Calculated properties

Calculations on the (100) surface plane of In₂GaN₃ [I-4m2] (6.9 Å thick) with HSEsol yield a VBM depth below vacuum of 6.1 eV.

With PBEsol+D3, we obtain for neutral antisite Li on the In sublattice in lithium indium oxide [P4/nmm] (+1.5% biaxial strain in the (001) plane of the ordered structure, 32-atom supercell) a total spin magnetic moment of the cell of 2 μ_B and a max. atomic spin moment ms of 0.717 μ_B.

Calculations on the (110) surface plane of Co₂ZnSn [P4/mmm] (8.6 Å thick) with PBEsol yield a near-Fermi-level density of states (DOS, window half-width ≈ 0.2 eV) of 0.881 states/eV per atom, a degree of spin polarisation around EF of -12.82 % and a max. atomic spin moment ms of 0.138 μ_B.

With r2SCAN+rVV10, we obtain for the (100) surface plane of LaOs₂Si₂ [I4/mmm] (8.4 Å thick) (remark: doubtful: it includes the strain energy of another functional's geometry) a surface energy per unit area of 2.5 J/m^2.

Calculations on BeZnSe₂ [P3m1] with PBE yield a cell volume per atom of 20 A^3/atom.

Calculations on Bi₃FeNi₂S₈ [R-3m] with PET-OMat-S (machine-learned potential) yield an E_form of -0.2 eV per atom.

With PBEsol, we obtain for a neutral Cr monovacancy (site 1 of 4) in Cr₄S₃Se₃ [R3] (30-atom host supercell) (remark: doubtful: the moment doesn't fit the electron count, so bands are partly filled on this k-mesh) a theoretical energy of the lowest unoccupied state relative to the highest occupied state of 0.000 eV.

With PBE, we obtain for the (001) surface plane of MnAu₂ [I4/mmm] (17.4 Å thick) a net magnetic moment μ of 1.4 μB/atom.

With r2SCAN, we obtain for the (010) surface of alpha-V2O5 [Pmmn] (5.8 Å film) an electron affinity χ of 5.2 eV. Experimentally, V2O5 (Pmmn) has an electron affinity of 6.46 eV.

With SCAN, we obtain for neutral antisite Cr on the Mn sublattice in manganese thiochromite [I4₁/amd] (28-atom host supercell) a theoretical energy of the lowest unoccupied state relative to the highest occupied state of 0.000 eV.

Calculations on the (100) surface plane of hafnium titanate [C2/m] (15.1 Å thick) with PBE yield an electron affinity χ of 3.7 eV.

With HSE06@PBE, we obtain for the (11-20) surface plane of AlGaN₂ [P3m1] (6.3 Å thick) an electron affinity χ of 3.3 eV.

Calculations on YCo₅ [P6/mmm] with MACE-MPA-0 (machine-learned potential) yield a cell volume per atom of 14 A^3/atom. Experiment gives it a volume of 14.02 Å³/atom (diffraction).

With PBE+D3(BJ), we obtain for Bi substituting for Se in InGa3SeS3 [P3m1] (1 in 4) (remark: doubtful: the moment doesn't fit the electron count, so bands are partly filled on this k-mesh) a total spin magnetic moment of the cell of 0.556 μ_B and a max. atomic spin moment ms of 0.168 μ_B.

Calculations on GeBiSbTe₄ [Cm] with PBE+rVV10L (remark: doubtful: it includes the strain energy of another functional's geometry) yield an E_form of -0.1 eV per atom.

Calculations on WCr₂Si₆ [C222] with PBEsol yield a length of lattice vector a of 4.473 Å, a b of 7.699 Å, a c-axis length of 6.406 Å, a density of 6.870 g/cc, a ⟨dNN⟩ of 2.463 Å and a shortest interatomic distance of 2.433 Å.

With WC, we obtain for the (111) surface plane of diamond-cubic germanium (H-terminated 19.7 Å slab) a VBM depth below vacuum of 4.3 eV.

With r2SCAN, we obtain for In₃P₂As [Imm2] a harmonic mean of the directional hole effective masses of 0.119 m_0.

Calculations on SnSi2Ge3 [I-4m2] with PBE0@PBE yield a theoretical Eg of 1.5 eV.

Calculations on the (100) surface of W3Mo2 [C2/m] (7.0 Å film) with PBE yield a work function Φ of 3.7 eV.

Calculations on a neutral Se vacancy (site 1 of 2) in Cu2Ga2SSe3 [C2] (32-atom cell) with PBE yield an average nearest-neighbor outward relaxation at the defect site of 0.051 Å and a maximum atomic displacement in the host lattice of 0.593 Å.

With PBE+D3, we obtain for the (110) surface plane of zinc-blende aluminum antimonide (10.9 Å thick) a theoretical Eg of 0.5 eV. In experiments on bulk AlSb (F-43m), the band gap is 1.6 eV.

With PET-OMAD-S (machine-learned potential), we obtain for Ti₂VCN₂ [P-3m1] a lowest zone-center optical phonon frequency (negative if imaginary) of 165.3 cm^-1.

With RPBE, we obtain for the (010) surface of TaNbAsP [Pc] (9.6 Å film) (remark: doubtful: it includes the strain energy of another functional's geometry) a surface energy per unit area of 1.7 J/m^2.